Within DFT (r2SCAN), Y2Fe2Si2B (space group C2/m) is found to have a net magnetic moment μ of 0.0 μB/atom.

TiNiIr2(212) surface (space group P4/mmm) (nonmagnetic calculation) was studied in DFT (r2SCAN), where its specific surface energy equals 2.9 J m⁻².

LaAsOS2 (space group P4/nmm) was studied in rev-vdW-DF2, where its theoretical density equals 4.85 g/cm3 and its energy above the convex hull of competing phases equals 95 meV/atom.

MnAu3(IO3)6 (space group P-1) was studied in DFT (r2SCAN), where its shear modulus G equals 16 GPa and its Young's modulus E equals 40 GPa.

Within r2SCAN+rVV10, NbNi (space group R-3m) is found to have a theoretical density of 9.06 g/cm3, an energy above the convex hull of competing phases of 11 meV/atom, an E_coh of 6.05 eV atom⁻¹ and a DOS at the Fermi level of 0.87 per eV per atom.

LaTa2Ge2 (space group I4/mmm) was studied in DFT (r2SCAN), where its net magnetic moment μ equals 0.0 μB/atom.

Within DFT (r2SCAN), a neutral Al monovacancy in Nb4AlC3 MAX phase (Al-rich regime) is found to have a formation energy of 2.2 eV.

Within r2SCAN+rVV10, AgMg2InS4 (space group Cm) is found to have a V/N of 23 Å³/atom.

CuIn3Sb2Te2(114) surface (space group P-4m2) was studied in DFT (r2SCAN) (remark: on (114), next to In and Te), where its DFT-r2SCAN reaction barrier for H2 dissociation starting from the free molecule and clean surface equals 1.193 eV, its ETS for H2 dissociation in r2SCAN equals 1.19 eV and its r2SCAN dissociative adsorption energy of H2 (adjacent fragments) equals 0.70 eV.

Within DFT (r2SCAN), DyMn6Sn6 (space group P6/mmm) is found to have a theoretical density of 7.97 g/cm3, an energy above the convex hull of competing phases of 4 meV/atom and a DOS at the Fermi level of 0.53 per eV per atom.

Within DFT (r2SCAN), Sc5Cu2 (space group I4/mmm) is found to have a bulk modulus of 70 GPa.

CoTe2O5 (space group Pnma) was studied in r2SCAN+U, where its V/N equals 15 Å³/atom.

Within hybrid DFT (HSE06), CdIn4P4Se (space group R3m) is found to have a calculated minimum direct band gap of 1.25 eV and a calculated band gap including spin-orbit coupling of 1.21 eV.

As measured, Ag6GeO4(SO4) (I41/amd) has a volume of 14.42 Å³/atom (diffraction). Ag6GeO4(SO4) (space group I41/amd) was studied in r2SCANh, where its V/N equals 14 Å³/atom.

Within DFT (PBEsol), BaOsGa3 (space group Pm-3m) is found to have a theoretical density of 7.96 g/cm3, an energy above the convex hull of competing phases of 0 meV/atom and a DOS at the Fermi level of 0.40 per eV per atom.

Within DFT (r2SCAN), Li at an interstitial site in InZr4N3 (space group P63/mmc) is found to have an interstitial lithium binding energy of -1.36 eV, an insertion voltage for a single Li atom of -1.36 V, a relaxation volume of one Li interstitial of 7.6 Å3 and a change in total cell magnetisation on addition of one lithium atom of 0.00 Bohr magnetons.